Si5C4Ge [I-4] was studied in PBE, where its volume equals 12.2 A^3/atom.
Within PBEsol, MgHfTiO₅ [#12] is found to have a volume of 12.3 A^3/atom.
Zr₂NbN₃ [#164] was studied in PBEsol, where its volume equals 11.3 A^3/atom.
Within PBEsol, cubic perovskite KBiO₃ is found to have a volume of 14.8 A^3/atom.
Within PBE, ZrN [#194] is found to have a volume of 12.1 A^3/atom. Measurements on ZrN (Fm-3m) find a volume of 11.99 Å³/atom (diffraction).
Within PBE, AgReO₄ scheelite is found to have a volume of 15.1 A^3/atom. In experiments on it, the volume is 14.18 Å³/atom (297 K, diffraction).
Si₃GeN₄O₂ [#1] was studied in PBEsol, where its volume equals 12.4 A^3/atom.
Within PBE, NiAs-type NiS is found to have a volume of 13.4 A^3/atom. As measured, it has a volume of 13.71 Å³/atom (300 K, diffraction).